Calculated properties

Zr$_{3}$N$_{4}$ (I4$_{1}$32) | r²SCAN | heat of formation: -1.72 eV atom⁻¹
Co2Rh2Ga3Al (Pn-3m) | r²SCAN | shear modulus: 80 GPa | tensile modulus: 209 GPa
monoclinic NiP$_{2}$ (C2/c), NSP calculation | r²SCAN | average volume per atom: 14.7 Å3/atom; vs expt.: NiP2 (C2/c): volume = 14.50 Å³/atom (diffraction)
GaAsSe (Pbam) | r²SCAN | bulk modulus B: 17 GPa